Computed values

Task: estimate the HSE result for Ca2Cu2BiSb [P-4m2] (remark: doubtful).
Answer: theoretical smallest direct gap 0.230 eV

Task: estimate the GW (G₀W₀@r2SCAN) result for orthorhombic Ag2GeS3 [Cmc21, #36] ((100) plane strained biaxially by +2.4%).
Answer: theoretical smallest direct gap 1.706 eV
In experiments on unstrained Ag2GeS3 (Cmc21), the smallest direct gap is 2.13 eV (powder, UV-vis diffuse reflectance).

Q: What does non-SCC DFTB+LJ (tight binding) give for triclinic C16H15 [P-1, #2] (P = 2 GPa)?
A: The theoretical smallest direct gap is 0.731 eV.

Task: estimate the PBE0@PBE result for hexagonal ZnTe [P63mc, #186] (initial space group P63mc, form 1).
Answer: theoretical smallest direct gap 2.814 eV
In experiments on ZnTe (F-43m), the band gap is 2.26 eV.

Task: estimate the DD-r2SCANH result for α-quartz GeO2 (-2% uniaxial strain parallel to [0001]).
Answer: theoretical smallest direct gap 7.567 eV
Experimentally, unstrained GeO2 (hexagonal, quartz type, P3121) has a band gap of 6.6 eV.

Task: estimate the PBE0 result for monoclinic Sn2H2Cl4 [P21/c, #14] ((001) plane strained biaxially by +2%).
Answer: theoretical smallest direct gap 5.096 eV

Task: estimate the HSE06+D3 result for C6F4I2 [P21/c] (at 1 GPa).
Answer: theoretical smallest direct gap 4.022 eV

Q: What does HSE06+D3(BJ) give for monoclinic PNO2Cl6 [C2/m, #12]?
A: The theoretical smallest direct gap is 2.111 eV.